{"compound": "Cd₃Ag₃Al₂", "space_group": "P6̄2m", "method": "PET-OMAD-S (machine-learned potential)", "ΔH_f [eV atom⁻¹]": 0.05}
{"compound": "LaAu₂ZnAl₂", "space_group": "P3̄m1", "method": "HSE06", "ΔH_f [eV atom⁻¹]": -0.61}
{"compound": "K5InO2S", "space_group": "P4/mmm", "method": "GGA-PBEsol", "ΔH_f [eV atom⁻¹]": -0.98}
{"compound": "Ba4ClF7", "space_group": "Pm", "method": "PET-MAD-S 1.6 (machine-learned potential)", "arithmetic mean of the Voigt and Reuss shear moduli [GPa]": 9.79, "polycrystalline Young's modulus (Hill) [GPa]": 26.79, "Poisson's ratio ν_H in the Hill approximation": 0.368, "polycrystalline longitudinal sound velocity [km s⁻¹]": 3.119, "isotropic aggregate V_S [km s⁻¹]": 1.423, "Θ_D (elastic) [K]": 174.4}
{"compound": "Mo₁₀AlSn", "space_group": "C2/m", "method": "LDA", "electronic density of states near the Fermi level (within about 0.4 eV) [states/eV per atom]": 0.864, "enthalpy of mixing ΔH_mix from the Cmmm end members Mo₅Al and Mo₅Sn [meV/atom]": 4.651}
{"compound": "Sc₂InGaN₄", "space_group": "Amm2", "method": "GGA-PBEsol", "static ε_r": 12.5}
{"compound": "Ba2Mg3Si", "space_group": "R-3m", "method": "SevenNet-0 (machine-learned potential)", "B_0 [GPa]": 30}
{"compound": "RbInC₂O₆", "space_group": "R3̄", "method": "LDA", "effective mass of electrons [m₀]": 0.90}
{"compound": "WMoRuNi", "space_group": "Pmmm", "method": "PET-OMat-S (machine-learned potential)", "lowest zone-center optical phonon frequency (negative if imaginary) [cm^-1]": 118.5}
{"compound": "Ba₄SiGeO₈", "space_group": "Pmn2₁", "method": "GGA-PBEsol", "cell volume per atom [Å³/atom]": 16.1}
{"compound": "Ba₂AuAs", "space_group": "R3̄m", "method": "PET-OMAD-S (machine-learned potential)", "B_0 [GPa]": 25}
{"compound": "MgSnHg₂S₄", "space_group": "I4̄2m", "method": "GLLB-SC", "calculated smallest valence-to-conduction band gap at the same k-point [eV]": 1.918}
{"compound": "Ca₂In₄SO₇", "space_group": "R3m", "method": "SevenNet-0 (machine-learned potential)", "ΔH_f [eV atom⁻¹]": -1.86}
{"compound": "ScIr₂Ga", "space_group": "Fm3̄m", "system": "(110) plane strained biaxially by +2%", "method": "HSE06", "remark": "without LO-TO splitting", "ω_max(Γ) [cm^-1]": 298}
{"compound": "Co₂C", "space_group": "Pnnm", "system": "(001) plane strained biaxially by -2.25%", "method": "GGA-PBEsol", "cell volume per atom [Å³/atom]": 8.6, "lab value": "unstrained Co2C (Pnnm): volume 9.38 Å³/atom (diffraction)"}
{"compound": "Ag₂CdSe₄", "space_group": "I4₁/a", "method": "GGA-PBEsol", "lowest zone-center optical phonon frequency (negative if imaginary) [cm^-1]": 35.37}